Compound, Space group, Case, Functional, Mean atomic volume [Å³ per atom], experimental value
TiNb4N5, C2/m, -, r2SCAN meta-GGA, 10.5, -
AlZn₃La, No. 107, -, PET-OMat-S (machine-learned potential), 20.1, -
purple plague (AuAl2), Fm-3m, +1% biaxial strain in the (111) plane, MACE-MPA-0 (machine-learned potential), 18.8, unstrained AuAl2 (Fm-3m): volume 18.00 Å³/atom (diffraction)
Sn₂ZnNiU₂, No. 187, +2% isotropic strain within the (0001) plane, SevenNet-l3i5 (machine-learned potential), 20.6, -
PbCu₄SiS₄Se₂, No. 8, -, PET-MAD-S 1.6 (machine-learned potential), 20.3, -
TaAsP, No. 13, uniaxial [010] strain of -1.6%, r2SCAN meta-GGA, 16.8, -
WTiK₂N₄, No. 82, -, MS-PBEl, 18.1, -
Cu₃La₃Sb₄, No. 220, -0.75% isotropic strain within the (110) plane, r2SCAN meta-GGA, 23.9, -